First-principles data

* GeSi [#51]: DFT (PBEsol) average volume per atom 21.3 Å3/atom
* Fe$_2$MnNi$_5$Pt$_2$ [#123], under uniaxial strain of +0.5% in the [100] direction: DFT (PBEsol) average volume per atom 11.9 Å3/atom
* Nb2Zr2CN3 [R-3m]: PET-MAD-S 1.6 (machine-learned potential) average volume per atom 11.7 Å3/atom
* PtS$_6$Se$_2$Zr$_3$ [#156], -1.5% equibiaxial strain in (0001): rev-vdW-DF2 average volume per atom 22.2 Å3/atom
* MgSe$_4$Zn$_3$ [#8], Cm configuration, 46% heteroatomic pairs: HSE06 hybrid DFT average volume per atom 24.0 Å3/atom
* Al$_3$B$_5$PSb$_7$ [#25], under uniaxial strain of -0.8% in the [100] direction: MACE-MPA-0 (machine-learned potential) average volume per atom 21.1 Å3/atom
* Mo$_3$NiW$_2$ [#8]: MACE-MPA-0 (machine-learned potential) average volume per atom 15.2 Å3/atom
* CoCu$_4$Ni$_3$ [#139], pressure: 15 GPa: DFT (PBEsol) average volume per atom 10.2 Å3/atom
* Ge$_3$Si$_2$ [#160], pressure: 6 GPa: DFT (PBEsol) average volume per atom 20.2 Å3/atom
* CCl$_3$F$_3$Si [#12]: HSE06+D3 average volume per atom 22.0 Å3/atom [observed: volume = 21.24 Å³/atom (diffraction)]
* MoN$_4$Ru$_2$Ti [#164], pressure: 9 GPa: PET-MAD-S 1.6 (machine-learned potential) average volume per atom 9.5 Å3/atom
* Fe5Al3 [Im-3m], +1% biaxial strain in the (001) plane: PET-OMat-S (machine-learned potential) average volume per atom 11.7 Å3/atom
* BaCdTiSe4 [P21/m], +1% biaxial strain in the (100) plane: DFT (PBEsol) average volume per atom 27.9 Å3/atom
* C$_4$HN$_5$ [#14], pressure: 4 GPa: r2SCAN+D3(BJ)-ATM average volume per atom 10.4 Å3/atom [observed: C4HN5 (P21/c) at ambient pressure: volume = 12.72 Å³/atom (200 K, diffraction)]
* Mn$_3$V$_4$ [#166]: SG4 average volume per atom 11.7 Å3/atom
* orthorhombic dinickel silicide: r2SCAN meta-GGA average volume per atom 10.7 Å3/atom [observed: volume = 10.92 Å³/atom (diffraction)]